{"compound": "Al5RhPt2", "space_group": "#156", "method": "PBEsol", "formation energy [eV/atom]": -0.42}
{"compound": "Ir5CuAl4", "space_group": "#123", "system": "biaxially strained by -1% in the (001) plane", "method": "PBEsol", "density of states within about 0.2 eV of the Fermi level [states/eV per atom]": 0.291, "energy relative to the unstrained cell [meV/atom]": 3.522, "mean in-plane stress, positive in tension [GPa]": -4.119}
{"compound": "Zr3As4", "space_group": "#220", "method": "PBEsol", "density of states within about 0.4 eV of the Fermi level [states/eV per atom]": 0.264}
{"compound": "Nb3GeO6", "space_group": "#182", "method": "PBEsol", "density of states within about 0.4 eV of the Fermi level [states/eV per atom]": 0.431}
{"compound": "Ti4ZnRh", "space_group": "#129", "method": "r2SCAN", "lattice constant a [Å]": 3.048, "lattice constant c [Å]": 20.25, "density [g/cm³]": 6.350, "mean distance to the nearest neighbour [Å]": 2.711, "shortest distance from Ti to its first shell of neighbours [Å]": 2.678, "longest distance from Ti to its first shell of neighbours [Å]": 3.509}
{"compound": "BaNb2O6", "space_group": "#51", "system": "biaxially strained by -1.2% in the (001) plane", "method": "r2SCAN", "longest distance from Ba to its first shell of neighbours [Å]": 2.842, "strain normal to the (001) plane [%]": 0.814}
{"compound": "ScRu2Co", "space_group": "#123", "method": "LDA", "volume [Å³/atom]": 13.3}
{"compound": "SrPd2Pb2", "space_group": "P4/nmm", "method": "PBEsol", "remark": "without LO-TO splitting", "highest zone-center phonon frequency [cm-1]": 164}
{"compound": "ScAl6BSb8", "space_group": "#156", "method": "optB88-vdW", "remark": "doubtful: it includes the strain energy of another functional's geometry", "formation energy [eV/atom]": -0.10}
{"compound": "Pb4MnSe2Te3", "space_group": "I4mm", "system": "+1.2% biaxial strain in the (001) plane", "method": "PBEsol", "remark": "not the ground state", "net magnetic moment [μB/atom]": 0.50}
{"compound": "Pt3Ag", "space_group": "#25", "method": "WC", "calculated band gap [eV]": 0.00}
{"compound": "C4H8N2O2S", "space_group": "#2", "method": "rVV10", "volume [Å³/atom]": 9.3, "observed": "volume 9.64 Å³/atom (173 K, diffraction)"}
{"compound": "Ga2Al5P7", "space_group": "R3m", "method": "PET-OMat-S (machine-learned potential)", "elastic constant C44 [GPa]": 42.91, "Poisson's ratio (Hill average)": 0.249, "Vickers hardness (empirical estimate) [GPa]": 7.292, "longitudinal speed of sound in a polycrystal [km/s]": 7.196, "transverse speed of sound in a polycrystal [km/s]": 4.160, "elastic Debye temperature [K]": 499.3}
{"compound": "Mg2ZrAu", "space_group": "I4/mmm", "method": "HSE06", "calculated band gap [eV]": 0.00}
{"compound": "ZrNbSe2Te2", "space_group": "#156", "method": "BEEF-vdW", "density of states within about 0.2 eV of the Fermi level [states/eV per atom]": 0.598}
{"compound": "C10H4Br4N2", "space_group": "Cc", "system": "at 2 GPa", "method": "HSE06+D3(BJ)", "remark": "without LO-TO splitting", "highest zone-center phonon frequency [cm-1]": 3255}
{"compound": "SiO2", "space_group": "#4", "system": "+1.5% shear, axes [100] and [010]", "method": "HSE06", "mean electron effective mass [m_e]": 0.57, "observed": "SiO2 (amorphous): electron mass 0.5 m_e (film, tunnelling effective mass, thermally grown thin oxide, Fowler-Nordheim tunnelling)"}
{"compound": "Fe5Ga2Al", "space_group": "#139", "system": "spin-unpolarized", "method": "r2SCAN", "density of states within about 0.2 eV of the Fermi level [states/eV per atom]": 1.440, "energy relative to the ferromagnetic start [meV per Fe atom]": 622.2}
{"compound": "demicheleite-(Br) (BiSBr)", "system": "biaxially strained by +3.6% in the (010) plane", "method": "r2SCAN+D3(BJ)", "remark": "doubtful", "hole mass (harmonic mean over directions) [m_e]": 1.568}
{"compound": "ScInPbCl6", "space_group": "P312", "method": "r2SCAN0", "calculated band gap [eV]": 5.27}
{"compound": "NbW2Al", "space_group": "P4/mmm", "system": "P4/mmm order with 67% unlike pairs", "method": "r2SCAN+SOC", "volume [Å³/atom]": 16.1}
{"compound": "LiUFe4Sb4", "space_group": "Cmmm", "method": "PBEsol+SOC", "net magnetic moment [μB/atom]": 1.12}
{"compound": "MgHg2S3", "space_group": "#8", "method": "PET-OMat-S (machine-learned potential)", "shear modulus (Hill average) [GPa]": 17.65, "Young's modulus (Hill average) [GPa]": 47.50, "highest zone-centre vibration of the computed cell [cm⁻¹]": 323.3, "energy relative to the Imm2 order [meV/atom]": 1.431, "Poisson's ratio (Hill average)": 0.346, "longitudinal speed of sound in a polycrystal [km/s]": 3.643}
{"compound": "Hg2PoTe", "space_group": "P4/mmm", "system": "+2% uniaxial strain along [110]", "method": "PBEsol", "remark": "without LO-TO splitting", "highest zone-center phonon frequency [cm-1]": 116}
{"compound": "Zn3STe2", "space_group": "#21", "system": "biaxially strained by -1.5% in the (001) plane", "method": "PBEsol", "volume [Å³/atom]": 22.1}
{"compound": "Ca4Co3Ir3Pb2", "space_group": "#166", "system": "+3% (0001) biaxial strain, out-of-plane dimension fixed", "method": "TASK", "density of states within about 0.4 eV of the Fermi level [states/eV per atom]": 0.657, "spin polarisation near the Fermi level [%]": -31.63, "largest spin moment on one atom [μB]": 1.979}
{"compound": "CrNiF6", "space_group": "#148", "system": "biaxially strained by -3% in the (0001) plane", "method": "r2SCAN0", "volume [Å³/atom]": 11.1}
{"compound": "Ta4Au", "space_group": "#69", "method": "MACE-MPA-0 (machine-learned potential)", "bulk modulus [GPa]": 199}
{"compound": "MgHg5S2Te4", "space_group": "#156", "system": "biaxially strained by -1.2% in the (0001) plane", "method": "TM", "energy relative to the unstrained cell [meV/atom]": 1.962, "mean in-plane stress, positive in tension [GPa]": -0.813}
{"compound": "WS2", "system": "2D sheet", "method": "Stillinger-Weber (force field)", "lowest optical phonon at the zone centre (negative if imaginary) [cm⁻¹]": 276.9}
{"compound": "Zn6S3SeTe2", "space_group": "#8", "method": "r2SCAN", "remark": "doubtful: it includes the strain energy of another functional's geometry", "formation energy [eV/atom]": -0.76}
{"compound": "Sn3Ge3SeS3Te2", "space_group": "#1", "system": "P1 ordering, 50% unlike pairs", "method": "r2SCAN", "remark": "doubtful: it includes the strain energy of another functional's geometry", "formation energy [eV/atom]": -0.20}